## hexagonal LuAuGe (P6₃mc)
PBEsol results
direction-averaged ω_p: 1.699 eV
in-plane Drude plasma frequency: 1.877 eV
unscreened plasma frequency along c: 1.270 eV
directionally averaged resistivity–mean free path product: 81.63 10⁻¹⁶ Ω m²
basal-plane ρλ: 69.25 10⁻¹⁶ Ω m²
c-axis resistivity–mean free path product: 127.0 10⁻¹⁶ Ω m²

## CdIn2 (Fm-3m)
r²SCAN results
direction-averaged ω_p: 7.984 eV
directionally averaged resistivity–mean free path product: 10.23 10⁻¹⁶ Ω m²
isotropic Poisson ratio (VRH): 0.429
speed of sound (longitudinal, polycrystalline): 2.657 km s⁻¹
transverse sound velocity v_t of the polycrystalline aggregate: 0.939 km s⁻¹
Debye temperature Θ_D from the average sound velocity: 105.8 K

## A7 Sb, (0001) biaxial strain, ε = +1%
r²SCAN results
direction-averaged ω_p: 2.516 eV
in-plane Drude plasma frequency: 2.836 eV
unscreened plasma frequency along c: 1.703 eV
directionally averaged resistivity–mean free path product: 75.87 10⁻¹⁶ Ω m²
basal-plane ρλ: 62.47 10⁻¹⁶ Ω m²
c-axis resistivity–mean free path product: 132.8 10⁻¹⁶ Ω m²

## TaMoCO (P3m1), on the lattice of TaMoCN
PBEsol results
remark: doubtful
direction-averaged ω_p: 5.280 eV
in-plane Drude plasma frequency: 6.052 eV

## trigonal Zr₂TiN₃ (P3̄m1)
r²SCAN results
remark: doubtful
direction-averaged ω_p: 6.980 eV
in-plane Drude plasma frequency: 6.826 eV

## Co2P (Fm-3m)
r²SCAN results
direction-averaged ω_p: 5.982 eV
directionally averaged resistivity–mean free path product: 8.078 10⁻¹⁶ Ω m²
isotropic Poisson ratio (VRH): 0.286
speed of sound (longitudinal, polycrystalline): 7.391 km s⁻¹
transverse sound velocity v_t of the polycrystalline aggregate: 4.046 km s⁻¹
Debye temperature Θ_D from the average sound velocity: 602.2 K

## Cu3Au-type PtCu₃
r²SCAN results
direction-averaged ω_p: 6.805 eV
directionally averaged resistivity–mean free path product: 8.806 10⁻¹⁶ Ω m²

## body-centered tetragonal In, applied [001]–[100] shear of +1.5%
PBE results
remark: doubtful: the k-mesh, or the interpolation on it, may be too coarse
direction-averaged ω_p: 10.08 eV
directionally averaged resistivity–mean free path product: 7.504 10⁻¹⁶ Ω m²
experiment: unstrained In (I4/mmm): plasma energy 10.9 eV (unrestricted Drude plus two-Lorentz fit)

## Ti3AlGe (Pm-3m)
r²SCAN results
direction-averaged ω_p: 2.453 eV
directionally averaged resistivity–mean free path product: 18.08 10⁻¹⁶ Ω m²
isotropic Poisson ratio (VRH): 0.306

## trigonal TiRu₃Ta₂ (P3̄m1)
PBEsol results
direction-averaged ω_p: 5.091 eV
in-plane Drude plasma frequency: 4.969 eV
unscreened plasma frequency along c: 5.326 eV
directionally averaged resistivity–mean free path product: 7.495 10⁻¹⁶ Ω m²
basal-plane ρλ: 7.628 10⁻¹⁶ Ω m²
c-axis resistivity–mean free path product: 7.244 10⁻¹⁶ Ω m²

## trigonal Nb₂C (P3̄m1), P = 3 GPa
r²SCAN results
remark: doubtful
direction-averaged ω_p: 3.189 eV
in-plane Drude plasma frequency: 3.093 eV
unscreened plasma frequency along c: 3.373 eV

## CsCl-type RuSi (Pm-3m)
r²SCAN results
direction-averaged ω_p: 5.808 eV
directionally averaged resistivity–mean free path product: 17.44 10⁻¹⁶ Ω m²

## tetragonal NaZnSb (P4/nmm), (001) biaxial strain, ε = -2%
PBEsol results
direction-averaged ω_p: 1.508 eV
in-plane Drude plasma frequency: 1.814 eV
unscreened plasma frequency along c: 0.489 eV
directionally averaged resistivity–mean free path product: 102.4 10⁻¹⁶ Ω m²
basal-plane ρλ: 74.78 10⁻¹⁶ Ω m²
c-axis resistivity–mean free path product: 393.0 10⁻¹⁶ Ω m²

## fcc La (Fm-3m)
PBE results
direction-averaged ω_p: 5.219 eV
directionally averaged resistivity–mean free path product: 8.325 10⁻¹⁶ Ω m²

## hexagonal MgCuP (P6₃/mmc)
PBEsol results
remark: doubtful
direction-averaged ω_p: 2.232 eV
in-plane Drude plasma frequency: 2.173 eV
unscreened plasma frequency along c: 2.345 eV
directionally averaged resistivity–mean free path product: 51.20 10⁻¹⁶ Ω m²
basal-plane ρλ: 54.27 10⁻¹⁶ Ω m²
c-axis resistivity–mean free path product: 46.01 10⁻¹⁶ Ω m²